Simulation summary

[r2SCAN meta-GGA] W3Mo3Pt2 in P-4m2: volume = 15 Å³ per atom
[PET-OMat-S (machine-learned potential)] L10 AuCu in P4/mmm, uniaxial strain ∥ [001]: -0.8%: volume = 15 Å³ per atom [experiment: unstrained AuCu (P4/mmm): volume = 14.39 Å³/atom (diffraction)]
[MS1] CaPtSn2Si in I4mm: volume = 22 Å³ per atom
[HISS] NiCuN in P4/nmm, under 12 GPa (remark: doubtful: it relaxed to a cell whose proportions differ from the given one's by over 8%): volume = 9 Å³ per atom
[r2SCAN meta-GGA] MgSnSe3 in R-3: volume = 25 Å³ per atom
[optB88-vdW] D022 Pd3In: volume = 16 Å³ per atom
[r2SCAN meta-GGA] Sn6SiO8 in F-43m, under 2.5 GPa: volume = 18 Å³ per atom [experiment: Sn6SiO8 (P63mc) at ambient pressure: volume = 18.77 Å³/atom (diffraction)]
[DFT (PBEsol)] NiAs-type IrSb, uniaxial strain ∥ [1-100]: +1.2%: volume = 19 Å³ per atom
[HSE03] Pb2SnNbO6 in R3m: volume = 15 Å³ per atom
[DFT (PBEsol)] CaRh2Sn2 in Fmmm: volume = 21 Å³ per atom
[MACE-MPA-0 (machine-learned potential)] MgZn5S3Se3 in P3m1, (0001) in-plane biaxial strain of +1.2%: volume = 23 Å³ per atom
[r2SCAN meta-GGA] silicon carbide in P3m1, uniaxial strain ∥ [11-20]: +3%: volume = 11 Å³ per atom [experiment: unstrained SiC (R3m): volume = 10.33 Å³/atom (diffraction)]